Simulation summary

At the PBEsol level, Ag4 Cs1 P2 Rb1 in I-4m2 (remark: doubtful) shows a low-frequency dielectric constant of 14.

According to PBEsol, Co1 Ni1 Zr2 in P2_1/m (P = 8 GPa) has an electronic DOS in a window of about ±0.2 eV centered on the Fermi energy of 0.781 states/eV per atom.

At the r2SCAN level, As2 Cd1 in I4_122 (+0.8% strain applied along the [001] axis) shows an atomic volume of 25 Å^3/atom.

At the r2SCAN level, B2 Ba1 Co2 in I4/mmm shows an atomic volume of 15 Å^3/atom.

According to HISS, Cs2CaMgAs2 in P-4m2 (remark: without LO-TO splitting) has an ω_max(Γ) of 247 cm^-1.

According to r2SCAN, Mo2GaC MAX phase in P63/mmc has a ρ_calc of 8.582 g/cc, an average nearest-neighbour interatomic distance of 2.273 Å, an a of 3.056 Å, a lattice constant c of 13.09 Å and an average Mo-site bond length (3 nearest neighbors) of 2.114 Å. As measured, it has a density of 8.79 g/cm³ (theoretical density from lattice parameters) and a = 3.01, c = 13.18 Å (MAX phase).

According to PBEsol, Zn2TiGeO6 in R3 has an electron effective mass of 1.57 m_0.

According to PBEsol, Ca1 Co2 Sb1 Si1 in I4mm (-2.4% biaxial strain parallel to (001)) has an atomic volume of 16 Å^3/atom.

At the r²SCAN+D3(BJ) level, Sn3Se4Te2 in P-3m1 (-1.6% uniaxial strain along [11-20]) shows an a of 3.918 Å, a lattice constant c of 19.24 Å, a ρ_calc of 6.084 g/cc, an average nearest-neighbour interatomic distance of 2.765 Å, a min. Sn–1NN distance of 2.725 Å and a longest Sn–neighbour distance in the first coordination sphere of 2.904 Å.

At the LDA level, Al1 Ga1 Te3 in Cc shows an atomic volume of 30 Å^3/atom.

According to r2SCAN, Cd3 Ge1 N1 in Pm-3m (fixed Mg3GeN cell) has an electronic DOS in a window of about ±0.2 eV centered on the Fermi energy of 0.376 states/eV per atom.

At the PBEsol level, Ir4 Nb1 in I4/m shows an electronic DOS in a window of about ±0.2 eV centered on the Fermi energy of 0.810 states/eV per atom, a VRH shear modulus G of 191.6 GPa, a Hill-averaged Young's modulus of 484.3 GPa, a c11 of 571.9 GPa, a c12 of 205.4 GPa and a c13 of 250.1 GPa.

At the PBEsol level, Ag2ZnF4 in I-4 shows an E_f of -1.3 eV/atom.

At the r2SCAN level, Rb3Cd2Cl7 in I4/mmm shows a computed E_gap of 3.2 eV.

According to SCAN, VRuPtPd in Pmmm has an electronic DOS in a window of about ±0.2 eV centered on the Fermi energy of 0.899 states/eV per atom and a mean magnitude of the group velocity on the Fermi surface of 3.218 10⁵ m/s.

At the MACE-MPA-0 (machine-learned potential) level, Hg1 In1 Ni1 Rh1 in F-43m (fixed MgRhNiIn cell) shows a frequency of the lowest Γ-point optical mode (negative values denote imaginary frequencies) of 140.3 cm^-1.

At the r2SCAN level, O3 Te1 in R-3c (-1.5% biaxial strain parallel to (11-20)) shows an atomic volume of 11 Å^3/atom. As measured, unstrained O3 Te1 (R-3c) has a volume of 11.27 Å³/atom (diffraction).

At the PBEsol level, Ag2 Cu2 Ni1 in Cm shows a polycrystalline longitudinal sound velocity of 4.544 km/s, a speed of sound (shear waves, polycrystal) of 2.007 km/s and a θ_D from the mean sound velocity of 284.8 K.

According to PBEsol, Ca1 F6 V1 Zn1 in P312 has an E_f of -2.9 eV/atom.

According to HSE06+BSE, ScGaAl2N4 in P-42m (+1% biaxial strain in the (001) plane) has a 589 nm refractive index with excitonic contributions included of 2.431.

According to vdW-DF2, Ac1 Ag2 B1 S1 Se3 in P1 has an atomic volume of 25 Å^3/atom.

According to HSE06+D3(BJ), C1 Cl2 Sc2 in R-3m has a computed E_gap of 1.6 eV.

At the r²SCAN+D3(BJ)-ATM level, Lu3 O4 Sc1 Se3 in Amm2 (remark: doubtful) shows a long-wavelength index of refraction (isotropic average) of 4.045.

At the r²SCAN+SOC level, Ge3 La1 Pt1 in I4mm (+1.5% strain applied along the [001] axis) shows an electronic DOS in a window of about ±0.2 eV centered on the Fermi energy of 0.255 states/eV per atom, a strain energy of 1.617 meV/atom and a σ (uniaxial, tension positive) of 1.664 GPa.

According to rev-vdW-DF2, Ru1 Ti2 Zn1 in P4/mmm has a compression modulus of 161 GPa.

According to PET-OMat-S (machine-learned potential), B2 Mn2 Rh1 in Cmmm has an E_f of -0.4 eV/atom.

According to PET-MAD-S 1.6 (machine-learned potential), CaYAgZn in F-43m has a compression modulus of 51 GPa.

According to HSE06, Al1 B1 S4 Zn1 in I-4 has a computed E_gap of 4.1 eV.

At the MACE-MPA-0 (machine-learned potential) level, Bi1 Cu4 in I4/m (remark: without LO-TO splitting) shows an ω_max(Γ) of 177 cm^-1.

At the SCAN+rVV10 level, Al1 Ga2 In1 Sb4 in C2/m shows an electronic DOS in a window of about ±0.2 eV centered on the Fermi energy of 0.494 states/eV per atom.

According to r2SCAN, As1 Ga2 In2 P2 Sb1 in P2 (+2% biaxial strain parallel to (100)) has a longest In–neighbour distance in the first coordination sphere of 2.748 Å and a strain component in the direction normal to (100) of -1.994 %.

At the HSE06 level, chalcopyrite GaAlN2 (-1.5% biaxial strain parallel to (001)) shows a computed E_gap of 4.4 eV.